Calculated properties

Compound, Symmetry, System, Theory, Remark, Result, observed
orthorhombic zirconium titanium silicide ZrTiSi2, Pmmn, -, PET-OMat-S (machine-learned potential), -, cell volume per atom 16.7 A^3/atom, -
monoclinic HfPtS2Se2, Pm, shear strain of +6.75% between the [010] and [100] directions, r2SCAN+rVV10, -, strain energy 3.231 meV/atom; σ_shear 0.679 GPa, -
tetragonal Sb2S2Te, I4/mmm, -, WC, doubtful, DOS near EF (about ±0.2 eV) 0.150 states/eV per atom, -
rhombohedral CdGeO3, R-3c, +1% (0001) biaxial strain, HSE06@PBE, -, calculated lowest direct bandgap 2.526 eV, -
orthorhombic barium calcium titanium oxide BaCaTi2O6, Imm2, -, PBEsol, -, effective mass of electrons 0.90 m₀, -
orthorhombic Zn2Cd4SeTe5, Pmm2, +0.8% (010) biaxial strain, LDA, -, effective mass of electrons 0.05 m₀, -
rhombohedral nickel oxide NiO, R-3m, -, LAK, -, largest local spin magnetic moment μ_spin 1.583 μ_B, "ordered moment 2 μB (rhombohedral, for Ni, neutron diffraction)"
trigonal Ga2InAsSb2, P3m1, -, PBEsol+D3(BJ), -, DOS near EF (about ±0.2 eV) 0.079 states/eV per atom, -
cubic CsPbF3, Pm-3m, -, PBE, -, unit-cell parameter a 4.906 Å; mass density 5.584 g/cm³; ⟨dNN⟩ 2.656 Å, "a = 4.81 Å (perovskite, high-temperature form), density 6 g/cm³"
tetragonal magnesium manganese arsenide Mg7MnAs4, P-42m, under an applied pressure of 1 GPa, PBE, -, DOS near EF (about ±0.4 eV) 0.496 states/eV per atom; spin polarisation near the Fermi level -28.35 %; largest local spin magnetic moment μ_spin 3.300 μ_B, -
triclinic lithium bismuth vanadium oxide LiBiV4O12, P-1, under an applied pressure of 2.5 GPa, r2SCAN, -, unit-cell parameter a 4.979 Å; b lattice parameter 6.806 Å; c lattice constant 7.061 Å; mass density 4.895 g/cm³; ⟨dNN⟩ 1.775 Å; shortest Li–X distance (X in the first shell) 2.165 Å, -
trigonal silver bismuth scandium selenide Ag3Bi2ScSe6, P-3m1, -, r2SCAN, -, cell volume per atom 23.9 A^3/atom, -
WCS, C2/m, -, optB88-vdW, -, DOS near EF (about ±0.2 eV) 0.415 states/eV per atom, -
tetragonal AlCu intermetallic, P4/mmm, -, PBE+D3, -, cell volume per atom 12.9 A^3/atom, AlCu (C2/m): volume 14.03 Å³/atom (diffraction)
orthorhombic MoReS2Te2, Imm2, +2.4% (001) biaxial strain, LDA, "doubtful: the average over energy may be far from the value at the Fermi level itself, and can even change the other way", DOS near EF (about ±0.4 eV) 0.440 states/eV per atom, -
orthorhombic vanadium tungsten nitride VWN2, Pmm2, under uniaxial strain of -1.6% in the [001] direction, r2SCAN, -, unit-cell parameter a 2.768 Å; b lattice parameter 2.827 Å; c lattice constant 4.776 Å; mass density 11.68 g/cm³; ⟨dNN⟩ 2.109 Å; shortest V–X distance (X in the first shell) 2.101 Å, -
orthorhombic Ni2GeSi, Pmn21, +2% (001) biaxial strain, PBEsol, -, distance from Si to its farthest first-shell neighbor 2.397 Å; strain perpendicular to the (001) plane -2.091 %, -
rhombohedral cadmium tin oxide CdSnO3, R3m, -, revTPSS, doubtful: it includes the strain energy of another functional's geometry, heat of formation -1.28 eV/atom, -
cubic diamond (C), -, -, SevenNet-l3i5 (machine-learned potential), without LO-TO splitting, highest-frequency Γ mode without LO–TO splitting 1183 cm-1, "highest zone-centre phonon 1332 cm⁻¹ (diamond, single crystal, Raman)"
rutile NiF2, -, +3% (001) biaxial strain, LDA, doubtful; without LO-TO splitting, highest-frequency Γ mode without LO–TO splitting 415 cm-1, -
P2TeO8, Pnnm, -, PBE, -, cell volume per atom 12.9 A^3/atom, -
L12 AgPt3, Pm-3m, -, r2SCAN+rVV10, -, DOS near EF (about ±0.2 eV) 0.846 states/eV per atom, -
Heusler MnNi2Ge, Fm-3m, -, LDA, -, cell volume per atom 11.3 A^3/atom, -
Ba2LaTaO6, R-3, +4.5% biaxial strain in the (0001) plane, r2SCAN, -, calculated lowest direct bandgap 3.751 eV, -
ZrCuPb, P63/mmc, +1.2% biaxial strain in the (0001) plane, PBE, -, DOS near EF (about ±0.2 eV) 0.405 states/eV per atom; strain energy 2.869 meV/atom; average of the two in-plane principal stresses (tension taken as positive) 2.030 GPa, -
In2Ga3P2As3, Imm2, -3% uniaxial strain along [001], PBEsol, -, calculated VBM–CBM gap 0.37 eV, -
monoclinic scandium gallium aluminum nitride ScGaAl2N4, Pm, shear strain of +5.4% between the [001] and [010] directions, LDA, -, calculated lowest direct bandgap 3.171 eV, -
Fe2PdMn, P3m1, -, PBEsol, not the ground state; doubtful, net magnetization 0.41 Bohr magnetons per atom, -
orthorhombic niobium zirconium silicide NbZr3Si4, Pmmm, -, LDA, -, DOS near EF (about ±0.2 eV) 0.446 states/eV per atom, -
rhombohedral SbAlP2, R3m, -, MACE-MPA-0 (machine-learned potential), -, heat of formation -0.12 eV/atom, -
monoclinic Ta2WMo2 intermetallic, C2/m, +1.5% (001) biaxial strain, r2SCAN, -, DOS near EF (about ±0.2 eV) 0.478 states/eV per atom, -
BaSrHf2O6, Imm2, -, PBEsol, -, effective mass of electrons 0.58 m₀, -